First-principles data

[r2SCAN+U] Al3MoO6 (R3, No. 146), neutral vacant Mo site (Va_Mo), Mo-rich limit: E_form = 3.6 eV
[evGW0 from r2SCAN] K2PdC2 (P-3m1, No. 164): minimum direct band gap (evGW0) = 2.72 eV; vs expt.: smallest direct gap = 2.55 eV (powder, diffuse reflectance)